DFT results

crystal & symmetry & case & experiment & functional & remark & volume [Å³ per atom] \\
\hline
orthorhombic Si$_{5}$Sn & Cmmm, No. 65 & - & - & MACE-MPA-0 (machine-learned potential) & doubtful: it relaxed to a cell whose proportions differ from the given one's by over 8% & 18.1 \\
cubic NbCu & Pm-3m, No. 221 & - & - & PET-OMat-S (machine-learned potential) & - & 15.3 \\
cubic CoMn & Pm-3m, No. 221 & - & - & PBEsol & - & 11.1 \\
hexagonal TiO (titanium monoxide) & P-62m, No. 189 & - & TiO (Fm-3m): volume 9.11 Å³/atom (diffraction) & mBEEF & - & 10.3 \\
orthorhombic Mn$_{3}$B$_{4}$ & Immm, No. 71 & external pressure of 16 GPa & Mn3B4 (Immm) at ambient pressure: volume 8.24 Å³/atom (diffraction) & r2SCAN & - & 7.7 \\
HfCrN & P4/nmm & - & - & PBEsol & - & 11.6 \\
tetragonal PdSr$_{2}$H$_{4}$ & I4/mmm, No. 139 & - & - & r2SCAN & - & 15.0 \\
rock salt yttrium nitride & Fm-3m, No. 225 & biaxial ε$_{∥}$ = -1%, (111) plane & unstrained YN (Fm-3m): volume 14.50 Å³/atom (diffraction) & WC & - & 14.1 \\
body-centered cubic tungsten & - & under uniaxial strain of -0.5% in the [110] direction & unstrained W (Im-3m): volume 15.85 Å³/atom (diffraction) & PBEsol & - & 15.7 \\
trigonal W$_{2}$Si & P-31m, No. 162 & - & - & PET-OMAD-S (machine-learned potential) & - & 17.4 \\
rhombohedral ScIn$_{2}$BN$_{4}$ & R3m, No. 160 & - & - & HSE06 & - & 12.9 \\
rhombohedral In$_{2}$PtGeO$_{6}$ & R3, No. 146 & under uniaxial strain of +1.2% in the [0001] direction & - & r2SCAN & - & 11.9 \\
tetragonal PtCr$_{2}$WC & P4/mmm, No. 123 & - & - & HSE06 & - & 12.9 \\
monoclinic Ir$_{2}$MnPr$_{2}$ & C2/m, No. 12 & - & - & PET-OMat-S (machine-learned potential) & - & 21.9 \\
rhombohedral NdLiSe$_{2}$ & R-3m, No. 166 & - & - & r2SCAN & - & 24.8 \\
rhombohedral Pt (platinum) & R-3m, No. 166 & - & Pt (Fm-3m): volume 15.09 Å³/atom (diffraction) & PBEsol & - & 15.1 \\
B5SbAs4 & R3m & - & - & PBEsol & - & 14.5 \\
MgFeIr & Imma & spins parallel & - & LDA & - & 14.1 \\
monoclinic ZnAg$_{2}$Sm & C2/c, No. 15 & - & - & PBEsol & - & 20.5 \\
trigonal Be$_{2}$HgS$_{2}$Te & P3m1, No. 156 & - & - & r2SCAN & - & 20.6 \\
Si5CSn4 & R3m & +1% biaxial strain in the (11-20) plane & - & r2SCAN & - & 23.8 \\
IrPd5Ni6 & Pmm2 & - & - & MACE-MPA-0 (machine-learned potential) & - & 13.2 \\
triclinic HgZn$_{4}$SeTe$_{4}$ & P1, No. 1 & biaxial ε$_{∥}$ = +0.8%, (001) plane & - & PET-MAD-S 1.6+D3(BJ) (machine-learned potential) & - & 28.2 \\
orthorhombic V$_{2}$NbSi & Ama2, No. 40 & biaxial ε$_{∥}$ = +0.5%, (100) plane & - & r²SCAN+SOC & - & 14.2 \\